Calculated properties

As measured, GaAs (P63mc) has a highest zone-centre phonon of 267 cm⁻¹ (nanostructure, Raman scattering at room temperature). We ran LDA on wurtzite GaAs (P63mc) (-1.5% biaxial strain in the (11-20) plane) (remark: without LO-TO splitting) and found that its highest zone-center phonon frequency is 277 cm-1.

We ran PBEsol on BaPt2As (I-42d) (at 0.5 GPa) and found that its lowest optical phonon at the zone centre (negative if imaginary) is 10.86 cm⁻¹.

When CaHN (Pnma) is calculated with r²SCAN, the lattice constant a is 6.997 Å, the lattice constant b is 3.674 Å, the lattice constant c is 5.275 Å, the density is 2.699 g/cm³ and the mean distance to the nearest neighbour is 1.480 Å.

When ZrSn2S2Se4 (P3m1) (-1.2% [0001] uniaxial strain) is calculated with r2SCAN+D3(BJ), the volume is 24.7 Å³/atom.

We ran r2SCAN+D3(BJ) on AuAlSe2O8 (C2/m) and found that its mean electronic relative permittivity is 3.019 and its long-wavelength refractive index (mean over directions) is 1.738.

When Hf2FeCu (Fm-3m) is calculated with AM05 (remark: without LO-TO splitting), the highest zone-center phonon frequency is 180 cm-1.

When Pb2ZnO2Br2 (C2/m) is calculated with rVV10, the lowest optical phonon at the zone centre (negative if imaginary) is 58.30 cm⁻¹.

We ran HSE06 on CsHS (P21/m) and found that its calculated band gap is 4.23 eV.

We ran PET-OMat-S (machine-learned potential) on InAl2N3 (P3m1) (+1% [0001] uniaxial strain) and found that its mean lattice thermal conductivity at 300 K is 69.62 W/(m K), its lattice thermal conductivity across the c axis at 300 K is 83.99 W/(m K), its lattice thermal conductivity along the c axis at 300 K is 40.88 W/(m K) and its mean lattice thermal conductivity at 300 K with a single isotope of each element is 70.06 W/(m K).

We ran PET-OMat-S (machine-learned potential) on NaBaAgSnS4 (I-4) and found that its lowest optical phonon at the zone centre (negative if imaginary) is 21.90 cm⁻¹.

We ran r²SCAN on Pb2Sn2HgTe5 (Cm) and found that its mean electron effective mass is 0.11 m_e.

When Sn5C4Ge (I-4m2) is calculated with PET-MAD-S 1.6 (machine-learned potential), the bulk modulus is 109 GPa.

We ran vdW-DF2 on BeCd2S2Se (Imm2) and found that its lowest optical phonon at the zone centre (negative if imaginary) is 43.29 cm⁻¹.

When Mg2Cu3P (R-3m) is calculated with PBEsol, the density of states within about 0.2 eV of the Fermi level is 0.261 states/eV per atom, the shear modulus (Hill average) is 58.55 GPa, the Young's modulus (Hill average) is 148.1 GPa, the elastic constant C11 is 192.5 GPa, the elastic constant C12 is 63.67 GPa and the elastic constant C13 is 58.31 GPa.

When CaCu2S2 (P-3m1) is calculated with DD-RSH-CAM, the calculated smallest direct gap is 2.959 eV.

We ran HSE06 on TaNi (P4/nmm) (remark: without LO-TO splitting) and found that its highest zone-center phonon frequency is 232 cm-1.

We ran r2SCAN+SOC on TaMo6 (R-3m) (under biaxial strain of -2% in the (0001) plane) and found that its volume is 15.6 Å³/atom.

When ScAgCuGa (F-43m) is calculated with SevenNet-l3i5 (machine-learned potential), the formation energy is -0.32 eV/atom.

When IrPtAl4 (C2/m) is calculated with optB88-vdW, the volume is 14.7 Å³/atom.

When Ni6Zn2C (Fm-3m) is calculated with PBEsol, the bulk modulus is 212 GPa.

When NbNi2 (Cmcm) (-0.8% biaxial strain in the (001) plane) is calculated with r²SCAN, the lattice constant a is 7.741 Å, the lattice constant b is 4.455 Å, the lattice constant c is 4.474 Å, the density is 9.053 g/cm³, the mean distance to the nearest neighbour is 2.525 Å and the shortest distance from Ni to its first shell of neighbours is 2.525 Å.

Experiment gives SrRuO3 (Pnma) an ordered moment of 1.4 μB (for Ru, neutron powder diffraction). When cubic SrRuO3 is calculated with TM, the density of states within about 0.4 eV of the Fermi level is 0.380 states/eV per atom, the spin polarisation near the Fermi level is -24.44 % and the largest spin moment on one atom is 1.381 μB.

We ran HSE06 on SrErAu2Ga2 (P-3m1) and found that its net magnetic moment is 0.51 μB/atom.

We ran LDA on YTaN2O (Pmc21) (remark: doubtful: it includes the strain energy of another functional's geometry) and found that its formation energy is -2.30 eV/atom.

We ran rev-vdW-DF2 on CeSnO4 (P4/mmm) (under biaxial strain of -1.5% in the (001) plane) (remark: without LO-TO splitting) and found that its highest zone-center phonon frequency is 576 cm-1.

We ran MACE-MPA-0 (machine-learned potential) on Ir5Al4Ge (P4/mmm) (ε = +2% along [110], all other strain components zero) (remark: without LO-TO splitting) and found that its highest zone-center phonon frequency is 378 cm-1.

When TiCo2Al2 (I4/mmm) (at 6 GPa) is calculated with PBEsol+SOC, the density of states within about 0.2 eV of the Fermi level is 0.865 states/eV per atom, the largest spin moment on one atom is 1.237 μB and the largest orbital moment on one atom, in size is 0.042 μB.

When ordered Sc0.75In0.25N (Pm-3m) (external pressure of 5 GPa) is calculated with PBEsol, the volume is 11.3 Å³/atom.

We ran r²SCAN on BeAg2GeS4 (I-4) (strained +3.38% in shear between [110] and [001]) and found that its lowest optical phonon at the zone centre (negative if imaginary) is 36.59 cm⁻¹, its mean electronic relative permittivity is 6.461 and its long-wavelength refractive index (mean over directions) is 2.542.

When RuNiPt2 (Fm-3m) is calculated with PBEsol (remark: doubtful: the cell is unstable against strain in DFT), the elastic constant C11 is 147.5 GPa, the elastic constant C12 is 320.0 GPa and the elastic constant C44 is 115.8 GPa.

When SrGaScS4 (P4/nbm) is calculated with r2SCAN+D3(BJ)-ATM+SOC, the mean electron effective mass is 0.35 m_e.

We ran r²SCAN on Ca6Mg3CdAl2 (I4mm) and found that its density is 2.320 g/cm³, its mean distance to the nearest neighbour is 3.302 Å, its lattice constant a is 5.386 Å, its lattice constant c is 23.67 Å, its mean distance from Mg to its 14 nearest neighbours is 3.598 Å and its mean distance from Cd to its 14 nearest neighbours is 3.570 Å.